DFT results

HfPd₃ intermetallic (R3̄m, rhombohedral)
functional: GGA-PBEsol
atomic volume: 15.5 Å³/atom
measured: HfPd3 (P63/mmc): volume = 15.57 Å³/atom (diffraction)

W7Nb (P-4m2)
functional: r2SCAN+SOC
D(E) averaged from about 0.2 eV below to about 0.2 eV above EF: 0.376 states/eV per atom

TiVO4 (P21/m), -1.5% biaxial strain in the (100) plane
functional: GGA-PBE
largest local magnetic moment (spin contribution): 0.930 μ_B
E_strain: 3.976 meV per atom
avg. in-plane stress (+ = tension): -2.462 GPa

CoNi₃Ge₂Si₂ (Pm, monoclinic)
functional: SCAN
remark: doubtful: it includes the strain energy of another functional's geometry
E_form: -0.42 eV atom⁻¹

barium scandium tin oxide BaSc₂SnO₆ (R32, rhombohedral)
functional: GGA-PBEsol
atomic volume: 13.3 Å³/atom

BST 50/50 (Imm2, orthorhombic), -1.2% uniaxial strain along [100]
functional: rigid-ion Morse (force field)
remark: doubtful
E_strain: 1.432 meV per atom
σ (uniaxial, tension positive): -3.056 GPa

barium calcium hafnium oxide BaCaHf₂O₆ (Amm2, orthorhombic)
functional: MACE-MPA-0 (machine-learned potential)
remark: without LO-TO splitting
ω_max(Γ): 785 cm^-1

Ru3NiSi8 (Cmmm), at 5 GPa
functional: GGA-PBEsol
calculated energy band gap: 0.00 eV

GdNbV₄ intermetallic (P3̄m1, trigonal)
functional: PBE+U
magnetic moment: 1.23 μB/atom

Sc₃C₂I (P3̄m1, trigonal)
functional: PET-OMAD-S (machine-learned potential)
E_form: -0.79 eV atom⁻¹

strontium niobium titanium oxide Sr₂NbTiO₆ (P4/mmm, tetragonal)
functional: DFT-LDA
E_form: -3.42 eV atom⁻¹

lithium lanthanum double tungstate (I4̄, tetragonal)
functional: GGA-PBEsol
atomic volume: 13.2 Å³/atom

scandium tantalum oxide Sc₃TaO₇ (C222₁, orthorhombic), -0.8% biaxial strain in the (010) plane
functional: GGA-PBEsol
a-axis lattice constant: 7.147 angstrom
cell parameter along the b axis: 10.04 angstrom
unit cell dimension c: 7.008 angstrom
ρ: 5.653 g/cm3
average nearest-neighbor distance: 2.013 angstrom
distance from scandium to the closest atom in its first coordination shell: 2.051 angstrom

rock-salt ZrN (Fm-3m)
functional: GGA-PBEsol
ρ: 7.399 g/cm3
a-axis lattice constant: 4.554 angstrom
measured: density = 7.3 g/cm³ (rocksalt, X-ray density), a = 4.57 Å

ZrBeSi (P63/mmc), -1.5% biaxial strain in the (10-10) plane
functional: r²SCAN
atomic volume: 14.2 Å³/atom

Ge3SiO8 (P2/m)
functional: PW91
direction-averaged hole mass mh (harmonic mean): 1.358 m₀